| Crystal | Symmetry | Functional | Result |
|---|---|---|---|
| TiNiAl | #74 | r2SCAN | K_0 152 GPa |
| (212)-oriented TiMo₂Au surface | #131 | r2SCAN | work function φ 4.27 eV |
| (102)-oriented SrCu₂Si₂ surface | #139 | PBEsol | surface energy σ 1.16 J/m² |
| Ba5Sc2Nb14O23F2 | I4/mmm | r2SCAN | volumetric mass density 6.46 g/cm³; energy relative to competing phases 52 meV/atom; cohesive energy E_c 6.61 eV atom⁻¹; N(E_F) 0.15 per eV per atom |
| (0001)-oriented NiCu₄C₄ surface | #164 | r2SCAN | surface energy σ 0.05 J/m² |
| (111̄)-oriented La₂Sb₂O₇Cl₂ surface | #12 | r2SCAN | E_vac − E_VBM 7.44 eV |
| (011̄2)-oriented lanthanum(III) selenide surface | #167 | r2SCAN | semilocal IP 5.47 eV; semilocal electron affinity χ = E_vac − E_C 2.76 eV |
| ZrMnNi₄ | #216 | r2SCAN, from the Fermi surface | mean plasma frequency 3.25 eV |
| Cs₁₀Mg₇Zn₃As₁₀ | #21 | r2SCAN+rVV10 | volumetric mass density 4.62 g/cm³; energy relative to competing phases 7 meV/atom; cohesive energy E_c 2.64 eV atom⁻¹ |
| AcI3 | P21/m | r2SCAN+rVV10, from the elastic constants | compressional wave speed in the polycrystal 1.99 km s⁻¹; polycrystalline shear wave velocity v_s 1.22 km s⁻¹; Θ_D (elastic) 106 K |
| TaIr₂ | #65 | r2SCAN | average formation energy E_f for a vacancy set 2.05 eV |
| Li₈Ba₃Ca₃Si₄N₁₂ | #3 | an estimate of Ce³⁺'s light (PBEsol ΔSCF and a learned potential's force constants, scaled to measurement) | estimated Ce³⁺ 5d→4f emission energy 1.94 eV |